First-principles data

orthorhombic BST50 (Amm2, orthorhombic) by PBEsol => volume 12.5 Å³/atom
rhombohedral Cl2P2TaY (R-3m, rhombohedral), at 6 gigapascals by PET-OMat-S (machine-learned potential) => volume 18.9 Å³/atom
ZrTiTa2Si2 (Amm2) by r2SCAN => volume 16.9 Å³/atom
cubic Ni3Pd (Fm-3m, cubic), at 5 gigapascals by r2SCAN => volume 11.6 Å³/atom
C15 HfNi2 (Fd-3m) by PBE => volume 13.8 Å³/atom; vs lab value: volume 13.72 Å³/atom (diffraction)
triclinic CuF12FeRh2 (P-1, triclinic) by PET-OMat-S (machine-learned potential) => volume 12.6 Å³/atom
monoclinic PtReS4 (P2/m, monoclinic), at 2 gigapascals by rev-vdW-DF2 => volume 17.4 Å³/atom
orthorhombic CN2TeZn6 (Pmn21, orthorhombic), (100) biaxial strain, ε = +2.4% by PBE => volume 20.3 Å³/atom
MnPt (P4/mmm), +1% biaxial strain in the (001) plane by PBE (remark: doubtful: the run may have ended in a false, metastable or unconverged electronic or spin state) => volume 15.0 Å³/atom; vs lab value: unstrained MnPt (P4/mmm): volume 14.66 Å³/atom (diffraction)
tetragonal NaO10Sr2Ta3 (P4/mmm, tetragonal) by SevenNet-l3i5+D3(BJ) (machine-learned potential) => volume 14.7 Å³/atom
WRu2 (Fd-3m) by PBE => volume 15.0 Å³/atom
Na2MnO2F (C2/m) by PBE+U => volume 11.7 Å³/atom
monoclinic ferric oxychloride (P2/c, monoclinic), -0.5% [100] uniaxial strain by rev-vdW-DF2 => volume 15.9 Å³/atom; vs lab value: unstrained FeOCl (Pmmn): volume 16.47 Å³/atom (diffraction)
orthorhombic carbon dioxide (C2221, orthorhombic) by PBE => volume 8.2 Å³/atom; vs lab value: CO2 (Pa-3): volume 14.82 Å³/atom (150 K, diffraction)
monoclinic CdIn4Se8Zn (C2, monoclinic), -1% [001] uniaxial strain by r2SCAN => volume 28.3 Å³/atom
Cd2MnTe3 (Cm), +2% uniaxial strain along [010] by PET-OMat-S (machine-learned potential) => volume 35.1 Å³/atom